DFT results

ordered W$_{0.5}$Mo$_{0.5}$S$_2$ in Pmmn, #59, two-dimensional crystal, layer count 2 / HSE06@PBE / computed E$_{gap}$ 1.81 eV; vs experiment: W0.5Mo0.5S2 (alloy, P63/mmc): optical gap = 1.87 eV (1 layer, reflectance contrast at room temperature)
(010) ferroelectric orthorhombic zirconium dioxide surface, slab thickness = 15.2 Å / r²SCAN / IP 7.32 eV